Crystal & Space group & Case & observed & Theory & Average volume per atom [A^3/atom] \\
\hline
TiCoIrPt & P4_222 & - & - & PET-OMat-S (machine-learned potential) & 14.4 \\
InGaB2As4 & Cm & - & - & SCAN & 18.8 \\
LiFeI4 & P2/m & - & - & r²SCAN+rVV10 & 32.1 \\
In8NAs7 & R3 & - & - & GGA-PBEsol & 23.8 \\
Au3AgIn3Sb2 & I-4m2 & -2% (110) biaxial strain & - & r²SCAN & 23.8 \\
C4H10Br2AuN10 & P-1 & - & - & rVV10 & 11.6 \\
Ag3TlGa2Se6 & C2/m & - & - & r²SCAN & 21.4 \\
MoReTe4 & P-6m2 & - & - & rev-vdW-DF2 & 25.5 \\
Fe5CoPd3Pt & Pmm2 & - & - & MACE-MPA-0 (machine-learned potential) & 13.6 \\
PtCuPO2 & Cmc21 & - & - & MACE-MPA-0 (machine-learned potential) & 14.2 \\
ordered In0.8Ga0.2P0.8As0.2 & I-4m2 & - & - & WC & 25.3 \\
Co2PtSiGe & Amm2 & - & - & PET-OMat-S (machine-learned potential) & 14.2 \\
Li2HgGeS2Se2 & Fmm2 & -2% biaxial strain in the (001) plane & - & r²SCAN & 22.6 \\
Mn3Pd2Ni & Imma & - & - & GGA-PBEsol & 13.6 \\
La3CuGeS7 & P6_3 & - & volume = 22.41 Å³/atom (296 K, diffraction) & PET-OMat-S (machine-learned potential) & 23.0 \\
TlKIn2O2 & Cm & at 4 GPa & - & r²SCAN & 20.0 \\
Sb3GaPAs3 & Cm & - & - & GGA-PBEsol & 25.8 \\
xenon & P6_3/mmc & pressurized to 1.5 GPa & - & r²SCAN+D3(BJ) & 48.8 \\
C8H6O4 & P-1 & pressurized to 1 GPa & C8H6O4 (P-1) at ambient pressure: volume = 9.85 Å³/atom (298 K, diffraction) & PET-OMAD-S+D3(BJ) (machine-learned potential) & 8.6 \\
Pb3Au2Zn2P4 & P-3m1 & - & - & GGA-PBEsol & 21.1 \\
La2SbSe & P4/mmm & - & - & r²SCAN & 32.0 \\
SrAg2Te2 & I4/mmm & - & - & HISS & 28.0 \\
B2PAs & R3m & +2.4% (10-10) biaxial strain & - & GFN1-xTB (tight binding) & 13.0 \\
C6Cl2N2S4 & P2_1/c & pressurized to 6 GPa & C6Cl2N2S4 (P21/c) at ambient pressure: volume = 16.90 Å³/atom (293 K, diffraction) & r²SCAN+D3(BJ)-ATM & 13.6 \\
Cu4ZnHgSn2Se6Te2 & Cm & +1.5% uniaxial strain along [010] & - & optPBE-vdW & 26.8 \\
BaSr3O3 & Imm2 & - & - & HSE & 27.7 \\
C5H10N2O6 & P2_1 & pressurized to 6 GPa & C5H10N2O6 (P21) at ambient pressure: volume = 9.01 Å³/atom (80 K, diffraction) & CHGNet 0.3.0+D3(BJ) (machine-learned potential) & 7.0 \\
C11H17NO3 & P1 & - & volume = 8.79 Å³/atom (150 K, diffraction) & r²SCAN+D4 & 8.5 \\
ordered Cd0.25Zn0.75S0.75Te0.25 & R3m & - & - & Stillinger-Weber (force field) & 23.2 \\
Ag3In2 & C2/m & - & - & HSE & 21.0 \\
Sc2In3B2N7 & I4mm & - & - & GGA-PBEsol & 11.1 \\
Nb8Fe & Fmmm & pressurized to 4 GPa & - & GGA-PBEsol & 16.3 \\